Simulation summary

When C33Si31 (space group No. 156) is calculated with DFT (r2SCAN), the computed energy gap is 2.01 eV. When GeMg2N4Sn (space group No. 7) is calculated with DFT (r2SCAN), the computed energy gap is 2.30 eV. We ran DFT (r2SCAN) on Li2PdPt (space group No. 187) and found that its computed energy gap is 0.00 eV. When AcZnAsO (space group P4/nmm) is calculated with hybrid DFT (HSE06), the computed energy gap is 1.15 eV. We ran hybrid DFT (HSE06) on Be2N2Zn (space group No. 164) and found that its computed energy gap is 4.67 eV. We ran DFT (r2SCAN) on CeHf3Zr4O16 (space group I-4m2) and found that its computed energy gap is 2.40 eV. We ran DFT (r2SCAN) on titanium nitride (space group No. 194) and found that its computed energy gap is 0.00 eV. In experiments on TiN (phase not stated), the band gap is 0 eV (metallic, no gap). When AgNTeTh (space group No. 129) is calculated with TASK, the computed energy gap is 2.18 eV. We ran DFT (r2SCAN) on CaCo4 (space group No. 139) and found that its computed energy gap is 0.00 eV. We ran r2SCAN+rVV10 on Li3SbSe3 (space group No. 33) and found that its computed energy gap is 2.29 eV. We ran HSEsol on CsHgScSe3 (space group No. 11) and found that its computed energy gap is 1.95 eV. We ran hybrid DFT (HSE06) on F3Mg2NbS2 (space group No. 187) and found that its computed energy gap is 1.54 eV. We ran hybrid DFT (HSE06) on rhombohedral perovskite LAO and found that its computed energy gap is 5.48 eV. Experimentally, it has a band gap of 5.6 eV (single crystal, optical measurement). We ran hybrid DFT (HSE06) on TaOBr2 (space group C2/m) and found that its computed energy gap is 0.00 eV. When tin monosulfide (space group No. 198) is calculated with r2SCAN+rVV10, the computed energy gap is 1.81 eV. In the lab, SnS (alpha-SnS, orthorhombic Pnma) shows a band gap of 1.05 eV. When Cl14Co7O24Si12 (space group No. 147) is calculated with r2SCAN+U+rVV10, the computed energy gap is 3.01 eV.